First-principles data

Within rVV10, ZnSiSe3 (space group Cm) is found to have an a of 14.82 Å, a lattice constant b of 3.623 Å, a c of 9.214 Å, a calculated density of 4.454 g/cc, a mean NN distance of 2.399 Å and a cell angle beta (conventional cell) of 95.40 degrees.

orthorhombic Ca2In2O5 (space group Pmm2) was studied in DFT (LDA), where its E_form equals -2.45 eV/atom.

Al5As2Sb3 (space group I-4m2) (+1.5% biaxial strain in the (001) plane, other dimensions held) was studied in SevenNet-l3i5 (machine-learned potential), where its energy difference ΔE with respect to the unstrained lattice equals 4.437 meV/atom and its half-trace of the in-plane stress tensor (compression negative) equals 1.645 GPa.

trigonal Cd3S2Se (space group P-3m1) (+1.5% biaxial strain parallel to (10-10)) was studied in PET-OMat-S (machine-learned potential), where its atomic volume equals 22.2 Å3/atom.

monoclinic ordered In0.5Ga0.5Sb (space group Cm) (-2.4% biaxial strain parallel to (100)) was studied in PET-OMAD-S (machine-learned potential), where its energy difference ΔE with respect to the unstrained lattice equals 10.98 meV/atom and its half-trace of the in-plane stress tensor (compression negative) equals -2.383 GPa.

monoclinic ordered Ge1.5Si1.5N4 (space group Pm) was studied in DFT-PBE, where its atomic volume equals 11.7 Å3/atom.

CdCl2-type NiCl2 (space group R-3m) was studied in DFT (LDA), where its atomic volume equals 17.1 Å3/atom. When it is measured, the volume is 20.31 Å³/atom (diffraction).

B1 NaI was studied in DFT-PBEsol, where its static relative permittivity equals 7.3. As measured, NaI (Fm-3m) has a static permittivity of 7.28 (298 K).